With r2SCAN+rVV10, we obtain for AgIr3Rh2Sb4Se8 (space group P-3, No. 147) a volume of 20.0 Å³ per atom.
With hybrid DFT (HSE06), we obtain for Ca2SiTeZn (space group P63/mmc, No. 194) a volume of 25.5 Å³ per atom.
Calculations on AlAuGeTe4 (space group I-4, No. 82) with HSE06+D3 yield a volume of 28.8 Å³ per atom.
Calculations on K2S4SiZn (space group C2/c, No. 15) with hybrid DFT (HSE06) yield a volume of 26.9 Å³ per atom.
With r2SCAN+U, we obtain for MoO4Pb2 (space group P21/c, No. 14) a volume of 15.7 Å³ per atom.
Calculations on OsSi3Y (space group I4mm, No. 107) with DFT (PBEsol) yield a volume of 17.0 Å³ per atom.
With r2SCAN+U, we obtain for BaCu11O8Y (space group P2221, No. 17) a volume of 14.0 Å³ per atom.
With hybrid DFT (HSE06), we obtain for CuTi6Nb3O20 (space group P2/c) (no spin) a volume of 10.7 Å³ per atom.
Calculations on KMo6S8 (space group R-3) with DFT (r2SCAN) yield a volume of 19.7 Å³ per atom.
Calculations on rhombohedral mercury titanate (space group R3c, No. 161) with DFT (r2SCAN) yield a volume of 11.5 Å³ per atom.
With hybrid DFT (HSE06), we obtain for As4Ga2SnZn (space group I-42m, No. 121) a volume of 24.2 Å³ per atom.
Calculations on MgPdSn (space group R-3m) with DFT (r2SCAN) yield a volume of 20.5 Å³ per atom.
With DFT (r2SCAN), we obtain for O4Sm2 (space group C2/m, No. 12) a volume of 13.8 Å³ per atom.
With r2SCAN+rVV10, we obtain for Mg3Sb8Zn (space group C222, No. 21) a volume of 29.8 Å³ per atom.
With hybrid DFT (HSE06), we obtain for Cu2S (space group P63/mcm) a volume of 17.0 Å³ per atom. In experiments on Cu2S (P43212), the volume is 15.02 Å³/atom (diffraction).
Calculations on Be3Br2I4 (space group Pna21, No. 33) with HSE06+D3 yield a volume of 28.3 Å³ per atom.